[PBE] H in Ti-doped Cu (10 ppm Ti, 260 °C): migration energy = 0.355 eV, trap binding energy = 0.177 eV
[r2SCAN] Gd3O4F in I-4m2, #119 (remark: the magnetic order is undecided): magnetic moment per atom = 0.88 μ_B/atom
[r2SCAN] As2O3 (arsenic trioxide) in Cc, #9: r2SCAN-calculated ε_inf = 3.49
[r²SCAN+U, scaled to measurement] MgCd3Cl8 in P-3m1: Mn²⁺ luminescence energy from r2SCAN+U = 1.88 eV
[r2SCAN] Ti3Mg4C2 in R-3m, #166: mass density = 2.98 g/cc, energy above the lowest-energy combination of other phases = 6 meV atom⁻¹, cohesive energy = 4.51 eV/atom, density of states at the Fermi level = 0.31 per eV per atom
[RPBE] Ni2ScSi2 in I4/mmm, #139, (103)-oriented surface (remark: on (103), nearest to Si): RPBE activation energy for N2 dissociation from the gas phase = 1.23 eV, DFT-RPBE N2 dissociation barrier relative to the adsorbed molecule = 1.51 eV, RPBE transition-state energy for N2 dissociation = 1.23 eV, DFT-RPBE energy of side-by-side N2 dissociation products = 0.01 eV
[PBE] AuRbTe in P63/mmc, #194: mass density = 6.44 g/cc, cohesive energy = 2.76 eV/atom, density of states at the Fermi level = 0.03 per eV per atom
[r2SCAN] CaRbAs in P4/nmm, #129: formation energy per atom = -1.04 eV/atom
[r2SCAN] BiTlO2 in P2/c, #13: magnetic moment per atom = 0.00 μ_B/atom
[our DFT code (r²SCAN)] hexagonal 4H-SiC with Al at a doping level of 10^19 cm⁻³ (growth conditions: 2000 °C, anion share 1): log10 of the p-type carrier density in 1/cm³ = 18.25, log10 of the compensating charge concentration in cm⁻³ = 13.21, log10 of the solid solubility limit in atoms/cm³ = 20.47, μ − μ_sat = -1.26 eV
[r²SCAN+D4] NbO2Cl (niobium dioxide chloride) in P21/m, #11: formation energy per atom = -2.52 eV/atom
[r2SCAN] Ni3Si5As in Imm2, #44: average volume per atom = 13.7 Å3/atom
[r²SCAN+rVV10] Cu2Hg3Cl8 in R-3m: magnetic moment per atom = 0.00 μ_B/atom
[HSE06+D3] CuSe3Br in Pmna, #53: computed energy gap = 1.87 eV; vs expt.: CuSe3Br (phase not stated): optical gap = 2.0 eV (single crystal, 298 K, approximate value, spectral reflectance)
[r2SCAN] KMgH3 (potassium magnesium hydride) in Pm-3m, #221: average volume per atom = 12.7 Å3/atom; vs expt.: volume = 13.04 Å³/atom (diffraction)
[r²SCAN+rVV10] cubic strontium chloride: average volume per atom = 28.0 Å3/atom; vs expt.: volume = 28.30 Å³/atom (diffraction)
[our DFT code (PBEsol)] ZrO2: monoclinic ZrO2 with 1 Nb added, and 2 O and 1 Zr removed, in charge state +2, structure 3fd31a: energy difference ΔE with respect to the starting configuration = 0.02 eV
[VASP (PBE, initial state)] silicon dimer capped by H3C (left) and Cl (right): Si 2p chemical shift for the right-hand atom = 0.65 eV
[TASK] sellaite (magnesium fluoride): computed energy gap = 11.01 eV; vs expt.: band gap = 12.4 eV (reflectance)
[r²SCAN+rVV10] Zn3Rb2O4 in Ibam, #72, (001)-oriented surface: ionization potential = 1.81 eV
[r2SCAN] NiRh2Sb3Te3 in P21/c: mass density = 8.17 g/cc, energy above the lowest-energy combination of other phases = 32 meV atom⁻¹, cohesive energy = 3.75 eV/atom, density of states at the Fermi level = 0.40 per eV per atom
[PBEsol] Sn2AgPtLa in P4/nmm, #129: formation energy per atom = -0.74 eV/atom
[VASP (PBEsol)] niobium-doped MoS2 with a dopant concentration of 10^20.5 cm⁻³, annealed at 475 °C after growth at 800 °C, an anion share of 0.8 and a hydrogen partial pressure of 10^−1.5 bar (remark: hydrogen from H2 or its compound with the anion, whichever gives it the lower chemical potential): log10 of the p-type carrier density in 1/cm³ = 20.50, thermal ionisation energy of the acceptor = 0.0980 eV, log10 of the solid solubility limit in atoms/cm³ = 20.78, μ − μ_sat = -0.178 eV
[r²SCAN+rVV10] Pd3CsTe2 in P-3m1, #164: magnetic moment per atom = 0.00 μ_B/atom